First-principles data

## Ti<sub>5</sub>HfN<sub>6</sub> (P-6m2)
PBEsol results
bulk modulus: 289 GPa

## ordered Mg<sub>0.25</sub>Cd<sub>0.25</sub>Hg<sub>0.5</sub>Te (P-42m)
PBEsol results
bulk modulus: 40 GPa

## Mg2ZnCd3Se3Te3 (Cm)
PBEsol results
bulk modulus: 44 GPa

## Ga<sub>2</sub>HfMg (P4/mmm)
PBEsol results
bulk modulus: 96 GPa

## HgRuZr<sub>2</sub> (P4/mmm)
HSE06 results
bulk modulus: 146 GPa

## Sn<sub>2</sub>Sc<sub>6</sub>O (P-3m1)
MACE-MPA-0 (machine-learned potential) results
bulk modulus: 78 GPa

## PtRh<sub>2</sub>Sc<sub>3</sub> (P4/mmm)
SOGGA11 results
bulk modulus: 135 GPa

## ZrAsSe (Immm)
PBEsol results
bulk modulus: 105 GPa

## AuRb<sub>4</sub>ICl<sub>2</sub> (P2/m)
PBEsol results
bulk modulus: 13 GPa

## AgInTe2 (R3m)
MACE-MPA-0 (machine-learned potential) results
bulk modulus: 34 GPa
experimental value: AgInTe2 (I-42d): bulk modulus 34.01 GPa (powder)

## MgZrZn2 (P4/mmm)
PET-MAD-S 1.6 (machine-learned potential) results
bulk modulus: 75 GPa

## Sr2Ca2Zn2P2BiSb (Cm)
PET-OMAD-S (machine-learned potential) results
bulk modulus: 41 GPa

## ordered AlAs<sub>0.8</sub>Sb<sub>0.2</sub> (I-4)
PET-OMat-S (machine-learned potential) results
bulk modulus: 63 GPa

## CdZnZrY (I4/mmm)
HSE06 results
bulk modulus: 79 GPa

## CdSr<sub>2</sub>O<sub>3</sub> (I4/mmm)
PBEsol results
bulk modulus: 100 GPa

## Ga<sub>4</sub>YSr (I-4m2)
HSE06 results
bulk modulus: 62 GPa

## NaK<sub>2</sub>Br<sub>3</sub> (Immm)
PET-OMat-S (machine-learned potential) results
bulk modulus: 14 GPa

## CaSnSSe (Pmm2)
LDA results
bulk modulus: 55 GPa

## Ru<sub>7</sub>Ti (Fmm2)
PBEsol results
bulk modulus: 312 GPa

## Al<sub>8</sub>NiCu<sub>3</sub> (Pm-3m)
PET-OMat-S (machine-learned potential) results
bulk modulus: 93 GPa

## ordered AlP<sub>0.2</sub>As<sub>0.4</sub>Sb<sub>0.4</sub> (Imm2)
PET-OMat-S (machine-learned potential) results
bulk modulus: 61 GPa

## RuCuCaSi<sub>2</sub> (I-4m2)
MACE-MPA-0 (machine-learned potential) results
bulk modulus: 107 GPa

## ordered Hf<sub>0.5</sub>Zr<sub>0.5</sub>Cu<sub>2</sub> (F-43m)
PBEsol results
bulk modulus: 147 GPa

## AlGa<sub>2</sub>BN<sub>4</sub> (P-42m)
LDA results
bulk modulus: 239 GPa

## Tl<sub>2</sub>MgCaBr<sub>6</sub> (R-3)
PBEsol results
bulk modulus: 23 GPa

## ordered In<sub>0.25</sub>Ga<sub>0.75</sub>Sb (R3m)
PET-MAD-S 1.6 (machine-learned potential) results
bulk modulus: 46 GPa

## CuRhCa<sub>2</sub>N (P4/mmm)
HSE06 results
bulk modulus: 79 GPa

## MgSrSi (Pnma)
r²SCAN results
bulk modulus: 46 GPa

## CdGePAs (I2<sub>1</sub>2<sub>1</sub>2<sub>1</sub>)
r²SCAN results
bulk modulus: 68 GPa

## GaSiSb (P-3m1)
PBEsol results
bulk modulus: 60 GPa

## AlBNP (Pmc2<sub>1</sub>)
PET-OMAD-S (machine-learned potential) results
bulk modulus: 160 GPa

## YHOSe (P2<sub>1</sub>/m)
MACE-MPA-0 (machine-learned potential) results
bulk modulus: 57 GPa